half-Heusler LiZnP: calculated and measured properties

### Highest zone-center phonon (calculated without LO-TO splitting)
| source | value | notes |
|---|---|---|
| rSCAN | 378.8 cm⁻¹ | calculated |
| GGA-PBE | 357 cm⁻¹ | calculated |
| optB88-vdW | 353.8 cm⁻¹ | calculated |
| HSEsol | 380 cm⁻¹ | calculated |
| r²SCAN+rVV10 | 384 cm⁻¹ | calculated |
| PET-OMat-S (machine-learned potential) | 360.7 cm⁻¹ | calculated |
| PET-OMAD-S (machine-learned potential) | 374.6 cm⁻¹ | calculated |
| LDA | 386.2 cm⁻¹ | calculated |
| HSE | 367 cm⁻¹ | calculated |
| GGA-PBEsol | 379.4 cm⁻¹ | calculated |
| MACE-MPA-0 (machine-learned potential) | 356.2 cm⁻¹ | calculated |
| r²SCAN | 377 cm⁻¹ | calculated |
| PBEsol+D3 | 392.2 cm⁻¹ | calculated |
| AM05 | 389.4 cm⁻¹ | calculated |
| lab | 363 cm⁻¹ | Raman scattering |